{"formula": "SnGeSi2O8", "sg": "Amm2", "xc": "rigid-ion Morse (force field)", "cell volume per atom [Å3/atom]": 10}
{"formula": "CrFePdPt", "sg": "#25", "xc": "r2SCAN meta-GGA", "magnetic moment [μB per atom]": 0.0}
{"formula": "copper(I) gallium oxide", "sg": "#194", "case": "lattice fixed to that of CuInO2", "xc": "DFT (PBEsol)", "mean nearest-neighbour distance [angstrom]": 1.959, "mean distance between the gallium site and the 6 closest atoms [angstrom]": 2.142}
{"formula": "TaSiC2", "sg": "P3m1", "xc": "DFT (PBEsol)", "elastic stiffness constant C33 [GPa]": 412.3, "elastic stiffness constant C44 [GPa]": 54.65, "VRH Poisson's ratio": 0.313, "longitudinal sound velocity vl (polycrystalline) [km s⁻¹]": 6.509, "S-wave velocity of the polycrystalline material [km s⁻¹]": 3.395, "Debye temperature derived from elastic moduli [K]": 492.0}
{"formula": "CaF2I2Sr", "sg": "#166", "xc": "PET-MAD-S 1.6+D3(BJ) (machine-learned potential)", "elastic stiffness constant C44 [GPa]": 2.92, "VRH Poisson's ratio": 0.311}
{"formula": "Si4Ti3Zr", "sg": "#9", "case": "+1.5% biaxial strain parallel to (001)", "xc": "DFT (PBEsol)", "calculated electronic band gap [eV]": 0.0}
{"formula": "wurtzite-derived zinc silicon nitride", "case": "-1% [010] uniaxial strain", "xc": "CHGNet 0.3.0 (machine-learned potential)", "E(ε) − E(0) [meV per atom]": 0.705, "uniaxial tensile stress (negative in compression) [GPa]": -2.139}
{"formula": "AlGa2InO6", "sg": "#8", "xc": "SevenNet-l3i5 (machine-learned potential)", "remark": "without LO-TO splitting", "top zone-centre optical mode [cm^-1]": 762}
{"formula": "rhombohedral elemental antimony", "case": "P = 1.5 GPa", "xc": "DFT (PBEsol)", "remark": "doubtful: the k-mesh, or the interpolation on it, may be too coarse", "density of states within about 0.2 eV of the Fermi energy [states/eV per atom]": 0.087}
{"formula": "FeWZn2", "sg": "#123", "xc": "PET-OMat-S (machine-learned potential)", "heat of formation [eV atom⁻¹]": 0.2}
{"formula": "CsCl-type potassium iodide", "case": "+2.4% biaxial strain parallel to (110)", "experiment": "unstrained KI (NaCl structure, Fm-3m): electron mass 0.398 m_e (band mass, not polaron mass)", "xc": "DFT (PBE)", "electron effective mass m* [m_0]": 0.30}
{"formula": "NbS8Sb2Ta", "case": "two-dimensional structure", "xc": "DFT (PBE)", "remark": "without LO-TO splitting", "top zone-centre optical mode [cm^-1]": 335}
{"formula": "HfOsSi", "sg": "#189", "case": "uniaxially strained by +2.4% along [11-20], zero transverse strain", "xc": "DFT (PBEsol)", "E(ε) − E(0) [meV per atom]": 10.97, "uniaxial tensile stress (negative in compression) [GPa]": 9.236}
{"formula": "SiO2", "sg": "P6222", "case": "-0.5% uniaxial strain along [0001]", "xc": "CHGNet 0.3.0 (machine-learned potential)", "E(ε) − E(0) [meV per atom]": 0.091, "uniaxial tensile stress (negative in compression) [GPa]": -0.402}
{"formula": "Ba3CoO8Si2", "sg": "#164", "xc": "PBE+U", "maximum atom-resolved spin moment [Bohr magnetons]": 2.760}
{"formula": "CrNb3S6", "sg": "#182", "case": "(10-10) plane strained biaxially by +1.5%, remaining dimensions unchanged", "xc": "DFT (PBEsol)", "degree of spin polarisation around EF [%]": 61.48, "maximum atom-resolved spin moment [Bohr magnetons]": 2.555, "mean biaxial stress (tension positive) [GPa]": 3.141}
{"formula": "AsB2N", "sg": "#156", "case": "P = 2 GPa", "xc": "r²SCAN+rVV10", "density of states within about 0.4 eV of the Fermi energy [states/eV per atom]": 0.146}
{"formula": "AlAsGa3P3", "sg": "#8", "case": "+1.6% biaxial strain parallel to (001)", "xc": "PET-OMAD-S+D3(BJ) (machine-learned potential)", "E(ε) − E(0) [meV per atom]": 3.748, "mean biaxial stress (tension positive) [GPa]": 1.806}
{"formula": "salt of tartar", "sg": "#14", "xc": "PET-MAD-S 1.6 (machine-learned potential)", "relative energy vs. the P63/mmc polymorph [meV per atom]": -14.86}
{"formula": "Sc2SnTe4", "sg": "#166", "xc": "r²SCAN+rVV10", "lowest q = 0 optical phonon frequency ν_opt (minus sign if imaginary) [cm^-1]": 41.51}
{"formula": "N2ScY", "sg": "#12", "xc": "PET-OMat-S (machine-learned potential)", "lowest q = 0 optical phonon frequency ν_opt (minus sign if imaginary) [cm^-1]": 107.5}
{"formula": "FeMnNi6", "sg": "#123", "xc": "PET-OMat-S (machine-learned potential)", "modulus of rigidity (Hill average) [GPa]": 93.05, "isotropic Young's modulus in the Voigt–Reuss–Hill (VRH) scheme [GPa]": 238.0, "elastic stiffness constant C11 [GPa]": 334.4, "elastic stiffness constant C12 [GPa]": 63.46, "elastic stiffness constant C13 [GPa]": 142.7, "elastic stiffness constant C33 [GPa]": 249.8}
{"formula": "MgO3Zn2", "sg": "#8", "case": "Cm-ordered, unlike-pair fraction 44%", "xc": "DFT (PBEsol)", "remark": "doubtful: it includes the strain energy of another functional's geometry", "relative energy vs. the Cm ordering with 39% heteroatomic pairs [meV per atom]": -1.609}
{"formula": "Ag2B", "sg": "#136", "xc": "PET-MAD-S 1.6 (machine-learned potential)", "lowest q = 0 optical phonon frequency ν_opt (minus sign if imaginary) [cm^-1]": 29.10}
{"formula": "GaInSr", "sg": "#62", "xc": "DFT (PBEsol)", "density of states within about 0.4 eV of the Fermi energy [states/eV per atom]": 0.326}
{"formula": "In2N4ScY", "sg": "#12", "xc": "MACE-MPA-0 (machine-learned potential)", "remark": "without LO-TO splitting", "top zone-centre optical mode [cm^-1]": 496}
{"formula": "Mo3S6Se2W", "sg": "#6", "case": "-0.5% [010] uniaxial strain", "xc": "PBE+D3(BJ)", "calculated electronic band gap [eV]": 0.7}
{"formula": "FeSbSe4", "case": "two-dimensional structure", "xc": "DFT (PBEsol)", "remark": "not the ground state", "work function Φ [eV]": 5.1}
{"formula": "hexagonal diamond elemental tin", "sg": "#194", "experiment": "Sn (I41/amd): bulk modulus 53 GPa", "xc": "DFT (PBEsol)", "B0 [GPa]": 42}
{"formula": "sodium metagermanate", "sg": "#36", "case": "(001) plane strained biaxially by +3%, remaining dimensions unchanged", "xc": "GLLB-SC", "electron effective mass m* [m_0]": 0.55}
{"formula": "alpha-caesium chloride", "experiment": "CsCl (Pm-3m): highest zone-centre phonon 101 cm⁻¹ (film, far-infrared transmission)", "xc": "DFT (PBE)", "remark": "without LO-TO splitting", "top zone-centre optical mode [cm^-1]": 74}
{"formula": "Ag2CuMn", "sg": "#123", "xc": "DFT (PBE)", "remark": "not the ground state", "density of states within about 0.2 eV of the Fermi energy [states/eV per atom]": 0.440, "degree of spin polarisation around EF [%]": -30.76, "maximum atom-resolved spin moment [Bohr magnetons]": 3.864}